formula  space group  case  method  remark  static relative permittivity  measured
rhombohedral LaInTe<sub>2</sub>  R3m, rhombohedral  under uniaxial strain of +1% in the [11-20] direction  r2SCAN  -  29  -
pyrochlore Lu<sub>2</sub>Hf<sub>2</sub>O<sub>7</sub>  Fd-3m, cubic  -  PBEsol  -  57  -
orthorhombic ordered Mg<sub>0.4</sub>Cd<sub>0.4</sub>Zn<sub>0.2</sub>Se  Imm2, orthorhombic  -  PBEsol  doubtful  9  -
orthorhombic LaGaO<sub>3</sub>  Pnma, orthorhombic  sheared by +3.6% between the [100] and [010] axes  r2SCAN  doubtful  30  unstrained LaGaO3 (Pnma): static permittivity = 25 (single crystal)
monoclinic ordered Cd<sub>0.25</sub>Zn<sub>0.75</sub>Te  Pm, monoclinic  -  r2SCAN  -  10  -
tetragonal Ac<sub>2</sub>SeSBr<sub>2</sub>  P-4m2, tetragonal  under biaxial strain of +0.5% in the (001) plane  r2SCAN+D3(BJ)  -  12  -
MgSe  P42/mnm  -  PBEsol+D4  doubtful: the cell's symmetry or starting geometry may have kept it from a lower structure  7  -
tetragonal Fr<sub>2</sub>K<sub>2</sub>OCl<sub>2</sub>  I4/mmm, tetragonal  -  r2SCAN+D3(BJ)-ATM  -  8  -